RhPt [R-3m], (11-20) surface, 8.2 Å film
functional: GGA-PBEsol
density of states N(E) averaged over approximately EF ± 0.2 eV: 1.780 states/eV per atom

trigonal GaCCl [P-3m1, No. 164], neutral Cl_C, 24-atom cell, μi = μi(pure element)
functional: rev-vdW-DF2
defect formation enthalpy ΔHf: 0.66 eV

MgZn3O4 [P3m1], Li substituting for Zn (site 2 of 3), under -2% of biaxial strain in the (0001) plane, 1 in 12
functional: PET-OMat-S+D3(BJ) (machine-learned potential)
substitutional energy: 0.17 eV

Zr [Cmcm]
functional: LAK
density of states N(E) averaged over approximately EF ± 0.4 eV: 0.839 states/eV per atom

orthorhombic magnesium cadmium zinc oxide (MgCdZn2O4) [Amm2, No. 38]
functional: HSE06@PBE
calculated Eg: 2.28 eV

orthorhombic MoW3Se2Te6 [Pmm2, No. 25]
functional: rev-vdW-DF2
E_f: -0.20 eV atom⁻¹

trigonal Na6S5O [P31m, No. 157]
functional: r²SCAN
E_f: -1.06 eV atom⁻¹

germanium (Ge)
functional: PET-OMat-S (machine-learned potential)
average volume per atom: 24.0 Å3/atom
experiment: volume = 22.63 Å³/atom (298 K, diffraction)

In4S5Se [C2]
functional: r²SCAN
calculated width of the largest electronic gap close to EF: 0.789 eV
calculated HOMO-LUMO gap: 0.789 eV

RbKAl2F8 [Cmmm]
functional: GW (G₀W₀@PBE)
calculated Eg: 11.36 eV

trigonal chromium manganese telluride (CrMn3Te4) [P-3m1, No. 164], (10-10) face, 10.7 Å thick
functional: SevenNet-0 (machine-learned potential)
remark: not the ground state
surface formation energy: 0.35 J/m²

tetragonal titanium vanadium oxide (TiVO4) [I-4m2, No. 119]
functional: HSE03
net magnetic moment μ: 0.17 μB/atom

rhombohedral indium scandium gallium oxide (In2ScGaO6) [R3, No. 146]
functional: GGA-PBEsol
theoretical density: 6.314 g cm⁻³
avg. NN distance rNN: 2.024 angstrom
unit-cell parameter a: 5.324 angstrom
cell length c: 14.15 angstrom
mean interatomic distance between scandium and its 6 nearest neighbouring atoms: 2.118 angstrom
mean interatomic distance between gallium and its 6 nearest neighbouring atoms: 2.020 angstrom

orthorhombic SnSi2CGe2 [Imm2, No. 44], (100) face, 7.5 Å thick
functional: DFT-LDA
surface formation energy: 1.32 J/m²

orthorhombic zinc cadmium telluride (ZnCdTe2) [Pmc21, No. 26]
functional: MACE-MPA-0 (machine-learned potential)
enthalpy of mixing ΔH_mix from the P63mc end members CdTe and ZnTe: 7.355 meV per atom

hexagonal Mn3Co3AsSb2 [P-62m, No. 189]
functional: GGA-PBE
E_f: -0.01 eV atom⁻¹

rhombohedral MgHgSeTe [R3m, No. 160], (11-20) face, 6.7 Å thick
functional: r²SCAN
surface formation energy: 0.31 J/m²

trigonal B2NP [P3m1, No. 156]
functional: GGA-PBEsol
remark: doubtful: the gap is so narrow that the bands may be crossed or inverted
calculated Eg^dir: 0.907 eV

monoclinic intermetallic Ru5Rh [C2/m, No. 12]
functional: r²SCAN
density of states N(E) averaged over approximately EF ± 0.2 eV: 0.994 states/eV per atom

monoclinic silver orthovanadate
functional: PW91
electron effective mass: 1.34 m_e

trigonal lanthanum scandium telluride (LaScTe3) [P3m1, No. 156]
functional: PBE+D3(BJ)
unit-cell parameter a: 4.564 angstrom
cell length c: 10.49 angstrom
theoretical density: 4.972 g cm⁻³
avg. NN distance rNN: 2.890 angstrom
mean interatomic distance between scandium and its 4 nearest neighbouring atoms: 2.800 angstrom

hexagonal molybdenum monophosphide (MoP) [P-6m2, No. 187], (11-20) face, 11.2 Å thick
functional: PW91
WF: 4.60 eV

orthorhombic cadmium mercury telluride (Cd4HgTe5) [Imm2, No. 44], (100) face, 9.2 Å thick
functional: r²SCAN
remark: doubtful: it includes the strain energy of another functional's geometry
surface formation energy: 0.24 J/m²

Mg3HgSTe3 [P3m1], (11-20) surface, 4.5 Å film
functional: PW91
remark: doubtful: it includes the strain energy of another functional's geometry
surface formation energy: 0.26 J/m²

rhombohedral indium metal (In) [R-3m, No. 166], (11-20) face, 9.0 Å thick
functional: GGA-PBE
density of states N(E) averaged over approximately EF ± 0.2 eV: 0.479 states/eV per atom

orthorhombic scandium platinum silicide (Sc2Pt3Si2) [Pbam, No. 55], (010) face, 13.1 Å thick
functional: GGA-PBE
density of states N(E) averaged over approximately EF ± 0.2 eV: 0.397 states/eV per atom

rhombohedral BiSbTe3 [R3m, No. 160], Ge_Sb, 1 out of 7
functional: PBE+D3(BJ)
substitutional energy: 0.32 eV

trigonal InGa3P3As [P3m1, No. 156], neutral Vac_As, 32-atom cell, μi = μi(pure element)
functional: DFT-LDA
remark: doubtful: it includes the strain energy of another functional's geometry
defect formation enthalpy ΔHf: 3.20 eV

triclinic InGa3Al2P2As4 [P1, No. 1], neutral P_As (site 4 of 8), supercell size: 24 atoms
functional: GGA-PBEsol
mean radial shift ⟨Δr⟩ of the defect's first neighbours (negative if inward): -0.061 angstrom
max. displacement of host atoms: 0.069 angstrom

orthorhombic CdMg3STe3 [Pmm2, No. 25]
functional: GGA-PBE
E_f: -0.87 eV atom⁻¹

TaNbN2 [P-6m2], S substituting for N, 1 in 24
functional: SevenNet-l3i5 (machine-learned potential)
substitutional energy: 1.54 eV

Al5Ga3Te4Se4, 2D sheet
functional: PBE0@PBE
remark: doubtful
ionization energy: 5.87 eV